First-principles data

| crystal | space group | method | average volume per atom [Å^3/atom] | lab value |
|---|---|---|---|---|
| rhombohedral CoNiY₂O₆ | R3̄ | r²SCAN+U | 10.6 | - |
| orthorhombic MgBiBa₂Se₅ | Cmc2₁ | r²SCAN+rVV10 | 29.6 | - |
| CrZr3S6 | R-3 | DFT-r2SCAN | 20.5 | - |
| Co2NiPt9 | P4/mmm | DFT-r2SCAN | 14.4 | - |
| monoclinic RuNb₆Ti₂ | C2/m | DFT-r2SCAN | 17.2 | - |
| hydrazine borane (BN₂H₇) | - | r²SCAN+rVV10 | 7.3 | volume 7.82 Å³/atom (95 K, diffraction) |
| monoclinic Ru₂Sr₂As₂N | C2/m | DFT-r2SCAN | 19.8 | - |
| YCu4Si2 | Cmmm | DFT-r2SCAN | 14.4 | - |
| monoclinic PtNiLa₃ | C2/m | DFT-r2SCAN | 27.5 | - |
| rhombohedral CuRhNiBa | R3m | DFT-r2SCAN | 20.9 | - |
| triclinic Ga₂Au₈Mg | P1̄ | DFT-r2SCAN | 17.6 | - |
| C6H5ClIN | P212121 | r²SCAN+rVV10 | 12.9 | volume 13.17 Å³/atom (90 K, diffraction) |